DFT results

When MnRh₃ in Pm-3m is calculated with r2SCAN, the volume is 13.7 A^3/atom.
When PtBr₄ in P2/c is calculated with r²SCAN+rVV10, the volume is 27.5 A^3/atom.
We ran r²SCAN+U on Cs₃KPu₂Br₉ in P-1 and found that its volume is 42.1 A^3/atom.
When WMnB in Pmma is calculated with r2SCAN, the volume is 10.6 A^3/atom.
When C16H14S2 in P-1 is calculated with r²SCAN+rVV10, the volume is 9.0 A^3/atom. When C16H14S2 (P-1) is measured, the volume is 10.03 Å³/atom (173 K, diffraction).
We ran r2SCAN on SrAu₉Sn₂ in R-3m and found that its volume is 21.3 A^3/atom.
We ran r2SCAN on Ni₃Zn₂ in R-3m and found that its volume is 11.4 A^3/atom.
We ran r2SCAN on SrLa₁₄Y in P4/mmm and found that its volume is 39.0 A^3/atom.
We ran r2SCAN on Sc₂Pd₉Te in P4/mmm and found that its volume is 16.0 A^3/atom.
When Ta₆CrMn₅ in Cmmm is calculated with r2SCAN, the volume is 14.2 A^3/atom.
When C₄H₆MnO₆ in P2₁2₁2₁ is calculated with r²SCAN+U+rVV10, the volume is 9.3 A^3/atom. As measured, C4H6MnO6 (P212121) has a volume of 9.54 Å³/atom (173 K, diffraction).
When Cu₂MgMn₄(PO₄)₆ in C2 is calculated with r²SCAN+U, the volume is 12.3 A^3/atom.
When FeNi₄ in Immm is calculated with r2SCAN, the volume is 10.8 A^3/atom.
We ran r2SCAN on V₃Cu₂N in P4₁32 and found that its volume is 11.1 A^3/atom.
When TaCoB in P21/m is calculated with r2SCAN, the volume is 10.8 A^3/atom.
We ran r2SCAN on half-Heusler LiGaSi and found that its volume is 16.5 A^3/atom. In the lab, LiGaSi (F-43m) shows a volume of 18.83 Å³/atom (diffraction).
We ran r2SCAN on CrCo₅As in P4/mmm and found that its volume is 12.0 A^3/atom.
When YZrAl₂ in Pmmm is calculated with r2SCAN, the volume is 21.2 A^3/atom.
We ran r2SCAN on Ba₂Ru₃B₅ in C2 and found that its volume is 15.2 A^3/atom.
We ran r2SCAN on Ca₂Co₂GaC in Immm and found that its volume is 17.8 A^3/atom.
When Mg₃Ni₂Rh in P-3m1 is calculated with r2SCAN, the volume is 14.0 A^3/atom.
We ran r2SCAN on ZrPd₁₄Au in P4/mmm and found that its volume is 15.4 A^3/atom.
When Ba₄HgI₅ in Immm is calculated with r²SCAN+rVV10, the volume is 47.5 A^3/atom.
When KPbBiCl₆ in P-31c is calculated with r²SCAN+rVV10, the volume is 32.6 A^3/atom.